With a hybrid's calculation of manganese's light (HSE06 ΔSCF on r²SCAN+U's structure, scaled to measurement), we obtain for Ca4Ta2O9 (space group P-3c1) a luminescence energy of divalent manganese of 2 eV.

With r2SCAN meta-GGA, we obtain for the (31-4) face of La4Mg7Ge6 (space group C2/m) a surface energy σ of 0.9 J m-2.

With r2SCAN meta-GGA, we obtain for the (0001) face of Rb2MgZn2Si2H12 (space group R-3m) a surface energy σ of 0.0 J m-2.

With r2SCAN meta-GGA, we obtain for CaHg2 (space group P6/mmm) a shear modulus of elasticity of 20 GPa and an E-modulus of 53 GPa.

Calculations on Nb2O5 (space group C2/m) with r²SCAN+rVV10 yield a bulk modulus B of 103 GPa.

Calculations on Sc2Zr9MoN12 (space group C2/m) with DFT (PBEsol) yield a mean atomic volume of 12 Å³ per atom.

Calculations on GdGa23B8N32 (space group P1) with r2SCAN meta-GGA yield a shear modulus of elasticity of 98 GPa and an E-modulus of 251 GPa.

Calculations on the (11-20) face of CrFe2 (space group P-3m1) with r2SCAN meta-GGA yield a WF of 4.6 eV.